Measurements on HfO2 (monoclinic, P21/c) find a smallest direct gap of 5.61 eV (powder, 300 K, diffuse reflectance). PBE0@PBE gives HfO2 (Pca21) a calculated smallest direct gap of 7.313 eV. HSE03 gives Rb$_5$Cl$_4$I (P4/mmm, tetragonal) a calculated smallest direct gap of 4.654 eV. PBEsol0 predicts that Cu$_3$AgO$_2$ (Cmce, orthorhombic) (uniaxial [100] strain of +2%) has a calculated smallest direct gap of 2.606 eV. HSE gives Ge$_9$Si (I$\bar{4}$m2, tetragonal) (+1.2% (001) biaxial strain) a calculated smallest direct gap of 0.766 eV. PBE0@PBE predicts that sinoite (Si$_2$N$_2$O) (uniaxial [010] strain of -1.2%) has a calculated smallest direct gap of 7.170 eV. TPSS predicts that KNaMg2As2 (P4mm) (-1.5% biaxial strain in the (100) plane) has a calculated smallest direct gap of 1.211 eV. HSE06@PBE gives Al$_2$Ga$_2$CdMgO$_8$ (Imm2, orthorhombic) a calculated smallest direct gap of 4.483 eV. GGA-PBEsol predicts that TiZrPb$_2$O$_6$ (R3m, rhombohedral) (-0.8% (0001) biaxial strain) has a calculated smallest direct gap of 2.748 eV. In experiments on Cd2BaP2 (P-3m1), the band gap is 1.51 eV (extrapolated with Varshni's formula, for 0 K, by photoluminescence). HSE06@PBE gives Cd$_2$BaP$_2$ (P$\bar{3}$m1, trigonal) a calculated smallest direct gap of 1.335 eV. In the lab, ThO2 (Fm-3m) shows a band gap of 5.5 eV (approximate). r2SCANh+SOC predicts that thorianite (ThO$_2$) has a calculated smallest direct gap of 5.886 eV. GGA-PBE gives BiAu$_2$SbSe$_4$ (Cc, monoclinic) a calculated smallest direct gap of 1.057 eV. GGA-PBE gives delafossite TaAgN$_2$ (-1% (0001) biaxial strain) a calculated smallest direct gap of 1.163 eV.